Computed values

Compound & Symmetry & Case & Method & Remark & Result & lab value \\
\hline
Na2Se2Sr & No. 164 & biaxially strained by +2% in the (11-20) plane & DFT-PBEsol & - & volume 27.7 Å³ per atom & - \\
Cd2SeTe & P-4m2 & - & DFT (r2SCAN) & - & shear modulus (Hill average) 14.52 GPa; Young's modulus (Hill average) 39.37 GPa; energy relative to the Pmn21 structure 4.27 meV/atom; Poisson's ratio (Hill average) 0.356; longitudinal speed of sound in a polycrystal 3.406 km/s & - \\
Fe7Co5PdNi & P4mm & - & EAM (force field) & doubtful: it relaxed to a cell whose proportions differ from the given one's by over 8% & bulk modulus 174 GPa & - \\
CuSbSeTe & No. 166 & - & r²SCAN+D3(BJ) & - & hole mass (harmonic mean over directions) 0.436 m_e & - \\
BrH3Pb & No. 36 & at 2.5 GPa & rVV10 & - & theoretical smallest direct gap 2.501 eV & - \\
N2Ra & No. 15 & biaxially strained by +1.5% in the (010) plane & DFT (r2SCAN) & - & lattice constant a 7.463 Å; lattice constant b 4.461 Å; lattice constant c 7.651 Å; density 6.858 g/cm³; mean distance to the nearest neighbour 1.733 Å; shortest distance from Ra to its first shell of neighbours 2.741 Å & - \\
CoRhAu & P4/nmm & - & DFT-PBEsol & - & formation energy 0.13 eV per atom & - \\
SrGa2P2 & P63/mmc & on the lattice of SrAl2P2 & TM & - & onset of strong absorption (10 per μm) 1.974 eV; reflectance at 589 nm 40.88 %; refractive index at 589 nm 4.409; extinction coefficient at 589 nm 0.756; refractive index at 193 nm 1.045; extinction coefficient at 193 nm 2.393 & - \\
Mn2Ru4SiGe & P4/mmm & on the lattice of Mn2Co4SiGe & DFT-PBEsol & - & transverse speed of sound in a polycrystal 4.159 km/s; elastic Debye temperature 623.2 K & - \\
Co5Ni3Pt2 & No. 38 & - & DFT-PBEsol & - & density of states within about 0.2 eV of the Fermi level 1.009 states/eV per atom; spin polarisation near the Fermi level -68.47 %; largest spin moment on one atom 1.815 μB & - \\
Br2KTl & No. 166 & constrained to the KTlI2 lattice & hybrid DFT (HSE06) & - & bulk modulus 5 GPa & - \\
LaRh2Ga2 & P4/nmm & - & DFT-PBEsol & - & volume 18.4 Å³ per atom & - \\
Fe3Mn2Ni3 & No. 166 & - & DFT (r2SCAN) & - & net magnetic moment 2.23 μB per atom & - \\
F6MgMnRb2 & No. 123 & biaxially strained by +0.5% in the (001) plane & DSH & not the ground state & largest spin moment on one atom 4.724 μB & - \\
Bi2SSe2 & No. 160 & - & hybrid DFT (HSE06) & - & mean electron effective mass 0.17 electron masses & - \\
Cs2CuKRb2Sb2 & No. 166 & biaxially strained by -2% in the (10-10) plane & hybrid DFT (HSE06) & - & strain normal to the (10-10) plane 1.673 % & - \\
CrFe3Te4 & No. 215 & - & PBEsol+DMFT & - & largest lasting moment of a d shell in the paramagnet 2.146 μB; largest instantaneous moment of a d shell 2.577 μB & - \\
Zn2OCl2 & Fddd & +1% uniaxial strain along [001] & MACE-MPA-0+D3(BJ) (machine-learned potential) & - & energy relative to the unstrained cell 0.461 meV/atom; uniaxial stress, positive in tension 0.879 GPa & - \\
Cr3C2 (chrome carbide) & No. 63 & - & hybrid DFT (HSE06) & - & volume 8.6 Å³ per atom & Cr3C2 (Pnma): volume = 8.98 Å³/atom (diffraction) \\
PtSe2Te2Zr & No. 164 & - & rev-vdW-DF2 & - & volume 25.8 Å³ per atom & - \\
Bi2O4Sr & No. 12 & - & HSE06+D3(BJ) & - & theoretical smallest direct gap 3.808 eV & - \\
CuMnZr2 & No. 71 & - & DFT-PBEsol & - & formation energy -0.11 eV per atom & - \\
C4H4I2HgN2 & C2/c & on the lattice of C4H4Br2HgN2 & DFT (LDA) & - & mean electron effective mass 0.94 electron masses & - \\
AuCs2K3O2Te & No. 115 & - & DFT (r2SCAN) & - & volume 33.9 Å³ per atom & - \\